We ran M06-2X on LiIO3 (P63, No. 173) and found that its theoretical energy band gap is 8.4 eV. Experiment gives it a band gap of 4.43 eV (experimental indirect gap at room temperature).

We ran B1WC on zinc blende ZnS (F-43m, No. 216) and found that its theoretical energy band gap is 3.2 eV. When it is measured, the band gap is 3.6 eV (sphalerite).